Calculated properties

* Ag4Cd4Bi [I4/mmm]: HSE06 V/N 20.7 Å³/atom
* Ba2MnP2O8 [C2/m], -0.8% biaxial strain in the (001) plane: HISS V/N 16.2 Å³/atom [measured: unstrained Ba2MnP2O8 (P21/c): volume 14.89 Å³/atom (diffraction)]
* Mn2Pd4InSn [R-3m], spins alternating (0001) planes: BEEF-vdW V/N 17.0 Å³/atom
* SnZr₂S₃Se₃ [P3m1]: rev-vdW-DF2 V/N 23.9 Å³/atom